Computed values

DFT (PBE) run on tetragonal Co2Cu (space group I4/mmm), (110) surface, 9.0-Å-thick slab finished: work function Φ = 4.68 eV
DFT (PBEsol) run on monoclinic Pt3S2Se4 (space group C2/m), (010) surface, 22.2-Å-thick slab finished: work function Φ = 5.14 eV
WC run on monoclinic MoRuNi (space group C2/m), (100) surface, 9.3-Å-thick slab finished: work function Φ = 4.52 eV
DFT (r2SCAN) run on NbCoTe2, two-dimensional crystal finished: work function Φ = 4.53 eV
DFT-LDA run on hexagonal ordered Ta0.5Nb0.5N (space group P-6m2), (11-20) surface, 7.3-Å-thick slab finished: work function Φ = 4.50 eV
DFT (r2SCAN) run on BiSbSe2Te, substitutional I impurity at the Te site in a sheet, 1 of 7 replaced finished: work function Φ = 4.66 eV
PBE+D3(BJ) run on orthorhombic MgCdZn2O4 (space group Amm2), (010) surface, 8.0-Å-thick slab finished: work function Φ = 4.93 eV
optB88-vdW run on trigonal Au5CuSn6 (space group P-3m1), (10-10) surface, 3.8-Å-thick slab finished: work function Φ = 4.39 eV
DFT-LDA run on ScSb3Se2Te4, substitutional Ti impurity at the Sb site (site 2 of 3) in a sheet, 1 of 6 replaced (remark: doubtful) finished: work function Φ = 4.26 eV
DFT (PBEsol) run on tetragonal LiMnAs (space group P4/nmm), (100) surface, 5.7-Å-thick slab (remark: not the ground state) finished: work function Φ = 3.33 eV
DFT (PBEsol) run on hexagonal BaSi2 (space group P6/mmm), (11-20) surface, 12.3-Å-thick slab finished: work function Φ = 3.09 eV
DFT (PBEsol) run on tetragonal MnFeAl2 (space group P4/mmm), (110) surface, 4.0-Å-thick slab finished: work function Φ = 4.61 eV
optB86b-vdW run on TiTaSi2 (space group R-3m), (11-20) surface, 7.2 Å film finished: work function Φ = 4.70 eV
DFT-LDA run on bcc Fe, (111) surface, 7.2-Å-thick slab finished: work function Φ = 4.46 eV [lab value: work function 4.81 eV (bcc, single crystal, (111) face, photoemission)]
DFT (PBEsol) run on In, (001)-oriented slab, roughly 13 Å in thickness, outermost In sites occupied by Zn finished: work function Φ = 3.96 eV
DFT (PBE) run on CrMn3Te4 (space group P-3m1), (10-10) surface, 10.7 Å film (remark: not the ground state) finished: work function Φ = 4.53 eV
PBE+D3(BJ) run on TaSnS4 (space group P2/m), sheet, 1 layer finished: work function Φ = 5.52 eV
DFT (r2SCAN) run on orthorhombic TaW2 (space group Fmmm), (001) surface, 20.4-Å-thick slab finished: work function Φ = 4.93 eV
DFT (r2SCAN) run on cubic LaB6 (space group Pm-3m), (110) surface, 11.7-Å-thick slab finished: work function Φ = 4.97 eV [lab value: work function 2.84 eV (single crystal, (110) face, 300 K, field-emission retarding potential)]
DFT (PBEsol) run on orthorhombic CrSnO4 (space group Cmmm), (100) surface, 13.0-Å-thick slab finished: work function Φ = 7.12 eV
revPBE run on CuAuSn (space group I4/mmm), (100) surface, 8.1 Å film finished: work function Φ = 4.23 eV
rev-vdW-DF2 run on rhombohedral GeSb2SeTe3 (space group R3m), two-dimensional crystal, 2L (remark: doubtful) finished: work function Φ = 5.24 eV
MS2 run on GaSe, substitutional I impurity at the Se site in a sheet, 1 of 18 replaced (remark: doubtful) finished: work function Φ = 3.78 eV
PBEsol+D3(BJ) run on beta-SrSi2 (space group I41/amd), (110) surface, 14.0 Å film finished: work function Φ = 3.35 eV
DFT (PBEsol) run on orthorhombic CoP (space group Pnma), (100) surface, 5.0-Å-thick slab finished: work function Φ = 5.24 eV
r²SCAN+rVV10 run on monoclinic HfZrNbTe6 (space group Cm), two-dimensional crystal, 2L finished: work function Φ = 4.84 eV
DFT (PBE) run on VFe, (110)-oriented slab, thickness ≈ 10 Å (remark: doubtful) finished: work function Φ = 4.47 eV
DFT (PBE) run on NiAs-type NiBi (space group P63/mmc), (10-10) surface, 10.9 Å film finished: work function Φ = 4.12 eV
PBE+rVV10L run on TiMoSi2, (100)-oriented slab, approximately 8 Å thick, indexed in the ordered unit cell, with Ta on the outermost Ti sites finished: work function Φ = 4.55 eV
DFT (r2SCAN) run on orthorhombic CoNiSi2 (space group Pmn21), (010) surface, 10.3-Å-thick slab finished: work function Φ = 5.02 eV
DFT-LDA run on Hf3TiC4 (space group R-3m), (11-20) surface, 8.0 Å film finished: work function Φ = 4.07 eV
DFT (PBE) run on WHfSTe3, sheet (remark: doubtful) finished: work function Φ = 4.80 eV